Calculated properties

Formula; Symmetry; Case; Functional; Remark; Result; experimental value
CrFeNi4S8; #216; -; PBEsol; -; enthalpy of formation -0.47 eV atom⁻¹; -
ordered MnSi0.5Ge0.5; #4; -; PBE; -; mean atomic volume 12.2 Å3/atom; -
ZrNbCN; #123; neutral C vacancy defect, 32-atom host supercell; PBE; -; D(E) averaged from about 0.4 eV below to about 0.4 eV above E_F 0.393 states/eV per atom; -
HfTa3C4; #166; neutral H at an interstitial site, referenced to the elemental phases, 32 atoms per supercell, biaxial ε_∥ = +3% in (111); MACE-MPA-0 (machine-learned potential); -; ΔE_f 1.14 eV; -
C54 TiSi2(001) surface; -; 6.4 Å thick layer; PBEsol; -; work function Φ 3.85 eV; TiSi2 (Fddd): work function 4 eV (approximate mid-value of reported values)
LiI; Fm-3m; -; RPBE; -; theoretical bandgap energy 4.53 eV; band gap 6.1 eV (NaCl structure)
Cu2CoSnS4; #121; Sb dopant on a Co site, substitution level 1/4; WC; doubtful: the moment doesn't fit the electron count, so bands are partly filled on this k-mesh; theoretical HOMO-LUMO energy gap ΔE_HL 0.000 eV; -
GaN(10-10) surface; -; 11.2 Å thick layer; PBE; -; E_vac − E_CBM 4.17 eV; electron affinity 4.06 eV ((10-10) face, scanning tunnelling spectroscopy in vacuum)
ordered PbS0.5Se0.5(11-20) surface; #166; 4.2 Å thick layer; HSE06; -; E_vac − E_CBM 2.94 eV; -
ordered AlP0.5As0.5; #8; Cd dopant on an Al site (site 5 of 6), 16.7% Cd doping; PBEsol; -; "theoretical widest DOS gap near the Fermi level E_F 0.785 eV; theoretical HOMO-LUMO energy gap ΔE_HL 0.000 eV"; -
monoclinic HfO2; P21/c; -; PBEsol; -; mean atomic volume 11.4 Å3/atom; volume 11.53 Å³/atom (diffraction)
Janus PtSSe; #156; ultrathin sheet, thickness of 5 layers; PBE+D3(BJ); doubtful; D(E) averaged from about 0.2 eV below to about 0.2 eV above E_F 0.165 states/eV per atom; -
MgCdZn2Te4; #25; -; r2SCAN; -; "cell parameter a 4.445 Å; lattice constant b 8.889 Å; unit cell dimension c 6.364 Å; density 5.137 g cm⁻³; average nearest-neighbor distance 2.700 Å; average distance between Zn and its 4 nearest neighbours 2.670 Å"; -
ordered In0.5Al0.5Sb; #160; neutral Al on the In site, 28-atom simulation cell, with respect to the elemental phases; PBEsol; -; ΔE_f -0.13 eV; -
WAl12; #204; In dopant on an Al site, substitution level 1/24; optB86b-vdW; -; D(E) averaged from about 0.4 eV below to about 0.4 eV above E_F 0.331 states/eV per atom; -
β-Si3N4(0001) surface; -; 4.4 Å thick layer; PBEsol; -; "average nearest-neighbor distance 1.671 Å; distance between the top and bottom atomic planes of the slab 3.618 Å; shortest interatomic distance 1.614 Å"; -